DFT results

crystal  symmetry  case  method  remark  result  expt.
C$_7$H$_9$NO$_2$S  P1  -  r²SCAN+D3(BJ)  doubtful  effective mass of electrons 2.52 m₀  -
MgZr2Mo  P4/mmm  -  r²SCAN  -  a-axis lattice constant 3.440 Å; c-axis lattice parameter 6.967 Å; crystallographic density D$_x$ 6.097 g cm⁻³; avg. NN distance r$_{NN}$ 2.934 Å; shortest Mo–neighbor distance in the first coordination shell 2.871 Å; longest Mo–neighbour distance in the first coordination sphere 2.871 Å  -
CaPdGa  P21/c  -  GGA-PBEsol  -  bulk modulus 64 GPa  -
CrCo2PdN  P4/mmm  +2.4% uniaxial strain along [001]  LDA  -  net magnetization 0.96 μ_B/atom  -
NaCuCdS$_2$  P3m1  under 1.5 GPa pressure  AM05  -  theoretical minimum direct energy gap 0.160 eV  -
TiCaAs₂O₈  C2/m  at the lattice parameters of CaTiP₂O₈  HSE  -  theoretical band gap 4.00 eV  -
Mg7Sn  Fm-3m  +2% biaxial strain in the (001) plane  HSE  -  DOS within ~0.2 eV of E$_F$ 0.306 states/eV per atom  -
CO$_2$ (carbon dioxide)  Pbcn  -  r²SCAN+D3(BJ)  -  volume 14.3 Å³/atom  CO2 (Pa-3): volume 14.82 Å³/atom (150 K, diffraction)
PtNi$_3$  I4/mmm  without spin polarization  SCAN+rVV10  doubtful: it includes the strain energy of another functional's geometry  energy with respect to the ferromagnetically initialized state 126.1 meV per Ni atom  -
Ta$_2$Pt  I4/mmm  -  r²SCAN  -  elastic constant C$_{44}$ 74.86 GPa  -
La$_2$S$_2$HF  Ama2  -  PET-MAD-S 1.6+D3(BJ) (machine-learned potential)  -  volume 18.6 Å³/atom  -
PuNi3  R-3m  -  r²SCAN  -  net magnetization 1.14 μ_B/atom  -
CaMgPd$_2$Si$_2$  P$\bar{3}$m1  -  optB88-vdW  doubtful: it includes the strain energy of another functional's geometry  E$_f$ -0.67 eV atom⁻¹  -
TaAs$_2$ (tantalum diarsenide)  C2/m  +0.75% [010]/[001] shear strain  r²SCAN  -  theoretical band gap 0.00 eV  -
Cs$_6$GaBAs$_4$  C2  -  M08-SO  -  theoretical minimum direct energy gap 2.986 eV  -
CaYPd$_4$Si$_2$P$_2$  P4mm  uniaxial strain ∥ [110]: +1%  r²SCAN  -  R(589 nm) 43.25 %; refractive index at 589 nm 2.411; k at 589 nm 2.315; refractive index at 193 nm 1.883; k at 193 nm 1.636  -
Nb$_2$MoCu  P4/mmm  -  r²SCAN  -  volume 15.9 Å³/atom  -
MnRhCoGe  F$\bar{4}$3m  -  LDA  -  net magnetization 1.24 μ_B/atom  saturation moment per atom 1.225 μB (LiMgPdSn-type (Y-type) cubic Heusler, 5 K, vibrating sample magnetometry up to 50 kOe)
AuCu3-type GdSn$_3$  -  -  PBEsol+SOC  not the ground state  net magnetization 1.68 μ_B/atom  -
Ta$_2$Ir$_2$Al  P4/mbm  -  LDA  -  DOS within ~0.2 eV of E$_F$ 0.507 states/eV per atom  -
RuCo3Cu  R3m  -  r²SCAN  -  theoretical band gap 0.00 eV  -
BaIn$_4$Sb$_2$  C2/m  -  GGA-PBEsol  -  volume 29.8 Å³/atom  -
delafossite LaCuO$_2$  -  -0.8% isotropic strain within the (10$\bar{1}$0) plane  HSE  -  theoretical minimum direct energy gap 3.933 eV; elastic strain energy 1.472 meV/atom; mean in-plane normal stress in the tension-positive convention -1.635 GPa  -
Ba$_2$LuBiO$_6$  C2/m  -  BEEF-vdW  -  volume 16.1 Å³/atom  -
CsY$_2$TlS$_4$  P$\bar{6}$m2  -  r²SCAN  -  E$_f$ -1.95 eV atom⁻¹  -
NbWTa$_2$Te$_8$  Pmm2  -  OFR2  -  DOS within ~0.4 eV of E$_F$ 0.603 states/eV per atom  -
ZnLa$_2$C$_2$  I4/mmm  cell parameters taken from MgLa$_2$C$_2$  GGA-PBEsol  -  R(589 nm) 53.58 %; refractive index at 589 nm 2.972; k at 589 nm 3.135; refractive index at 193 nm 1.910; k at 193 nm 1.949  -
In$_3$Al$_3$As$_5$Sb  P3m1  -  HSE  doubtful: it includes the strain energy of another functional's geometry  E$_f$ -0.41 eV atom⁻¹  -
ZrMn2Zn3  P4/mmm  -  PBEsol+DMFT  -  long-time d-shell moment in the paramagnet (maximum over sites) 3.107 Bohr magnetons; max. d-shell μ$_{inst}$ 3.324 Bohr magnetons  -
Al2SSe2  I41md  at 4 GPa  HSE  -  theoretical minimum direct energy gap 3.235 eV; hole effective mass (harmonic mean over directions) 0.438 m₀  -
AlBiO$_3$  C2/m  -2% isotropic strain within the (001) plane  PET-OMat-S+D3(BJ) (machine-learned potential)  -  elastic strain energy 4.249 meV/atom; mean in-plane normal stress in the tension-positive convention -2.762 GPa  -
C$_5$H$_{10}$N$_2$O$_6$  P2$_1$  -  CHGNet 0.3.0+D3(BJ) (machine-learned potential)  doubtful: it relaxed to a cell whose proportions differ from the given one's by over 8%; without LO-TO splitting  ω$_{max}$(Γ) 3480 1/cm  -